r2SCAN gives Li₂AsCl (space group No. 187) (at 6 GPa) an atomic volume of 16 Å³ per atom.

SCAN predicts that the Co-Pt-Ni compound CoPt₂Ni (space group No. 166) has a magnetic moment of 0.8 Bohr magnetons per atom.

When MgO (Fm-3m) is measured, the volume is 9.34 Å³/atom (diffraction). revPBE gives rock salt magnesium oxide an atomic volume of 10 Å³ per atom.

LDA gives K₃HI₂ (space group No. 123) an atomic volume of 38 Å³ per atom.

PBE+D3(BJ) gives ordered OsSe₁.₅Te₀.₅ (space group No. 156) an atomic volume of 21 Å³ per atom.

PBEsol predicts that an isolated sheet of BiInSe₂Te (remark: doubtful) has a VBM depth below vacuum of 5.7 eV.

PBE predicts that ordered W₀.₅Mo₀.₅N (space group No. 156) (+2% biaxial strain in the (10-10) plane) (remark: doubtful) has a Fermi-surface average of vF of 3.466 10⁵ m/s.

AM05 gives potassium copper chloride (KCuCl₂) (space group No. 123) an E_f of -0.9 eV atom⁻¹.